First-principles data

* LaGa2 [Fd-3m, #227]: AM05 formation energy from the elements -0.64 eV atom⁻¹ [measured: LaGa2 (P6/mmm): formation enthalpy = -207 kJ/mol (298.15 K, liquid gallium solution calorimetry)]